{"compound": "monoclinic Si₂GeC", "space_group": "Cm", "system": "at 16 gigapascals", "method": "PBE+D3", "volume [Å³/atom]": 13.5}
{"compound": "HfZrO3S", "space_group": "Pmm2", "method": "PBEsol", "density [g/cm³]": 6.540, "mean distance to the nearest neighbour [Å]": 2.093, "lattice constant a [Å]": 3.427, "lattice constant b [Å]": 3.887, "lattice constant c [Å]": 6.667, "mean distance from the S site to its 2 nearest neighbours [Å]": 2.435}
{"compound": "FeAg3", "space_group": "Pm-3m", "system": "on the lattice of AlAg3", "method": "r2SCAN+rVV10", "calculated band gap [eV]": 0.00}
{"compound": "cubic Fe₃NiN", "space_group": "Pm3̄m", "system": "lattice parameters set to Fe₃PdN values", "method": "PBEsol", "bulk modulus [GPa]": 160}
{"compound": "IrCuAl3", "space_group": "P3m1", "system": "-3.6% biaxial strain in the (10-10) plane, other dimensions held", "method": "PET-MAD-S 1.6 (machine-learned potential)", "energy relative to the unstrained cell [meV/atom]": 44.30, "mean in-plane stress, positive in tension [GPa]": -14.34}
{"compound": "trigonal Sn₄S₅Se₃", "space_group": "P3m1", "system": "ε_biax = +2.4% in the (0001) plane", "method": "PBE+D3(BJ)", "remark": "doubtful", "hole mass (harmonic mean over directions) [m_e]": 0.616}
{"compound": "hexagonal NbAs (niobium arsenide)", "space_group": "P6̄m2", "method": "optB88-vdW", "density of states within about 0.2 eV of the Fermi level [states/eV per atom]": 0.236}
{"compound": "orthorhombic TaMo₂ReS₈", "space_group": "Pmm2", "system": "ε_biax = -0.5% in the (010) plane", "method": "r2SCAN+D3(BJ)", "volume [Å³/atom]": 17.8}
{"compound": "orthorhombic InGa₃AlSb₅", "space_group": "Imm2", "method": "SevenNet-0 (machine-learned potential)", "formation energy [eV/atom]": -0.14}
{"compound": "hexagonal Ba₃Ru₂CrO₉", "space_group": "P6₃/mmc", "method": "r²SCAN", "magnetic moment [μB/atom]": 0.00}
{"compound": "tetragonal CaMnF₄", "space_group": "I4/mcm", "system": "ε_biax = -2.4% in the (001) plane", "method": "r²SCAN", "largest spin moment on one atom [μB]": 4.230}
{"compound": "cubic SrCaHfZrO₆", "space_group": "F4̄3m", "method": "PBEsol", "electron effective mass [m_e]": 0.49}
{"compound": "rock salt cupric oxide", "method": "PBE", "density of states within about 0.4 eV of the Fermi level [states/eV per atom]": 0.765, "shear modulus (Hill average) [GPa]": 34.95, "Young's modulus (Hill average) [GPa]": 98.42, "Poisson's ratio (Hill average)": 0.408, "longitudinal speed of sound in a polycrystal [km/s]": 5.710, "transverse speed of sound in a polycrystal [km/s]": 2.251, "experiment": "CuO (C2/c): shear modulus 47 GPa (polycrystal, measured elastic data extrapolated to full density), Young's modulus 125 GPa (polycrystal, measured elastic data extrapolated to full density), Poisson's ratio 0.31 (polycrystal, measured elastic data extrapolated to full density)"}
{"compound": "SnGeSi2O8", "space_group": "Cmm2", "method": "r²SCAN", "remark": "doubtful: it includes the strain energy of another functional's geometry", "formation energy [eV/atom]": -2.31}
{"compound": "tetragonal TeMoSe₆", "space_group": "P4/mmm", "method": "r2SCAN+rVV10", "density of states within about 0.2 eV of the Fermi level [states/eV per atom]": 0.678}
{"compound": "orthorhombic HfTiSnSiO₈", "space_group": "Pmmm", "method": "PBEsol", "formation energy [eV/atom]": -2.61}
{"compound": "orthorhombic NaLiFe₂F₆", "space_group": "Amm2", "system": "uniaxial [001] strain of -2%", "method": "PBEsol", "magnetic moment [μB/atom]": 0.80}
{"compound": "In2AlP3", "space_group": "I-4m2", "method": "PET-MAD-S 1.6 (machine-learned potential)", "bulk modulus [GPa]": 69}
{"compound": "δ-MoN", "space_group": "P63mc", "system": "+2% uniaxial strain along [0001], other dimensions held", "method": "PBE", "density of states within about 0.4 eV of the Fermi level [states/eV per atom]": 0.431, "uniaxial stress, positive in tension [GPa]": 13.80}
{"compound": "orthorhombic Au₂In", "space_group": "Amm2", "method": "optB88-vdW", "density of states within about 0.2 eV of the Fermi level [states/eV per atom]": 0.266}
{"compound": "tetragonal MgCu₂", "space_group": "I4/mmm", "method": "PBEsol", "density of states within about 0.2 eV of the Fermi level [states/eV per atom]": 0.316, "mean Fermi velocity [10⁵ m/s]": 10.49}
{"compound": "cubic TiN (titanium nitride)", "space_group": "Fm3̄m", "system": "lattice parameters set to ZrN values", "method": "MACE-MPA-0 (machine-learned potential)", "remark": "without LO-TO splitting", "highest zone-center phonon [cm-1]": 178}
{"compound": "trigonal SrCdZnAs₂", "space_group": "P3m1", "system": "ε_biax = +2% in the (0001) plane", "method": "LDA", "calculated band gap [eV]": 0.00}
{"compound": "monoclinic TaSnSe₄", "space_group": "P2/m", "method": "r²SCAN", "remark": "doubtful: it includes the strain energy of another functional's geometry", "formation energy [eV/atom]": -0.64}